Computed values

When Sr2ZrRuO6 in I4/m (+3% biaxial strain in the (001) plane) is calculated with DFT (r2SCAN), the volume is 13.6 Å³ per atom.
When PdCdP4 (palladium cadmium phosphide) in Pc, monoclinic is calculated with PW91, the volume is 19.0 Å³ per atom.
Experiment gives ZnSe (F-43m) a volume of 22.76 Å³/atom (diffraction). When cubic ZnSe is calculated with PBEsol+D3(BJ)+SOC, the volume is 21.8 Å³ per atom.
When TiAu (Pm-3m) is measured, the volume is 17.23 Å³/atom (diffraction). We ran PW91 on CsCl-type TiAu and found that its volume is 17.5 Å³ per atom.
We ran DFT (PBE) on Y3ScCu4 intermetallic in Im-3m, cubic and found that its volume is 20.2 Å³ per atom.
Measurements on unstrained AlSb (F-43m) find a volume of 28.86 Å³/atom (diffraction). When cubic AlSb ((001) biaxial strain, ε = +3%) is calculated with DFT-LDA, the volume is 29.6 Å³ per atom.
We ran PBE+D3(BJ) on WSeTe in P3m1, trigonal and found that its volume is 22.0 Å³ per atom.
As measured, unstrained Ti (P63/mmc) has a volume of 17.64 Å³/atom (diffraction). We ran GFN1-xTB (tight binding) on alpha-Ti ((10-10) biaxial strain, ε = -2.4%) and found that its volume is 17.8 Å³ per atom.
We ran DFT-LDA on Mg3Zn5O8 in Pm (Pm order with 54% unlike pairs) and found that its volume is 11.5 Å³ per atom.
In experiments on Cu (Fm-3m), the volume is 11.81 Å³/atom (diffraction). When hcp Cu in P63/mmc, hexagonal is calculated with EAM (force field), the volume is 12.0 Å³ per atom.
In experiments on Fe2B (I4/mcm), the volume is 9.24 Å³/atom (diffraction). When Fe2B (iron boride) in I4/mcm, tetragonal is calculated with PET-OMat-S (machine-learned potential), the volume is 9.0 Å³ per atom.
We ran DFT (PBEsol) on Hf3Al3C5 in P63/mmc (-1% biaxial strain in the (0001) plane) and found that its volume is 11.6 Å³ per atom.
When La2CoO4 (Cmce) is measured, the volume is 13.50 Å³/atom (diffraction). We ran DFT (PBE) on tetragonal La2CoO4 in I4/mmm and found that its volume is 13.4 Å³ per atom.
When Sc2GaAlS6 (scandium gallium aluminum sulfide) in Cm, monoclinic is calculated with DFT-LDA, the volume is 19.1 Å³ per atom.
We ran SevenNet-l3i5+D3(BJ) (machine-learned potential) on GeC3O8 in C2, monoclinic and found that its volume is 9.2 Å³ per atom.
We ran PET-OMat-S (machine-learned potential) on Ti2CuAl intermetallic in P4/mmm, tetragonal and found that its volume is 15.2 Å³ per atom.
We ran MACE-MPA-0 (machine-learned potential) on Li2MnV3O8 in P63mc and found that its volume is 10.9 Å³ per atom.
We ran DFT-LDA on FeIrPtNi in P2/m (remark: not the ground state) and found that its volume is 12.7 Å³ per atom.
We ran DFT (PBE) on MgAgP (magnesium silver phosphide) in Pnma, orthorhombic and found that its volume is 17.7 Å³ per atom.
When Nb5MoC3N3 in P3m1, trigonal ((0001) biaxial strain, ε = -0.75%) is calculated with SevenNet-l3i5 (machine-learned potential), the volume is 10.9 Å³ per atom.
When Pd2GaAl3 intermetallic in Fmm2, orthorhombic is calculated with DFT (PBEsol), the volume is 16.0 Å³ per atom.
We ran r²SCAN+rVV10+SOC on NbWMo2S8 (niobium tungsten molybdenum sulfide) in P-6m2, hexagonal and found that its volume is 18.4 Å³ per atom.
We ran DFT-LDA on MgTe (magnesium telluride) in P63mc, hexagonal and found that its volume is 32.8 Å³ per atom.
As measured, LiCl (Fm-3m) has a volume of 17.00 Å³/atom (diffraction). We ran DFT (PBE) on wurtzite LiCl and found that its volume is 20.9 Å³ per atom.
We ran DFT (PBE) on AuPdSnBi intermetallic in P3m1, trigonal and found that its volume is 23.5 Å³ per atom.
As measured, HgAs2O6 (P-31m) has a volume of 11.28 Å³/atom (293 K, diffraction). When HgAs2O6 in P-31m, trigonal is calculated with DFT (PBEsol), the volume is 11.6 Å³ per atom.
We ran DFT (PBEsol) on TiAlN2 (titanium aluminum nitride) in P4/mmm, tetragonal and found that its volume is 8.9 Å³ per atom.
When AuSn2In2 intermetallic in C222, orthorhombic is calculated with r²SCAN+D3(BJ), the volume is 24.5 Å³ per atom.
When AgSn intermetallic in R-3m, rhombohedral is calculated with DFT (PBE), the volume is 22.9 Å³ per atom.
As measured, Mn (I-43m) has a volume of 12.20 Å³/atom (diffraction). We ran SevenNet-0 (machine-learned potential) on Mn in Fm-3m, cubic and found that its volume is 10.8 Å³ per atom.
When In3AlAs4 (indium aluminum arsenide) in Cc, monoclinic is calculated with PET-OMAD-S (machine-learned potential), the volume is 26.8 Å³ per atom.
When Li2TaNbO6 (lithium tantalum niobium oxide) in C2, monoclinic is calculated with PET-MAD-S 1.6 (machine-learned potential), the volume is 11.8 Å³ per atom.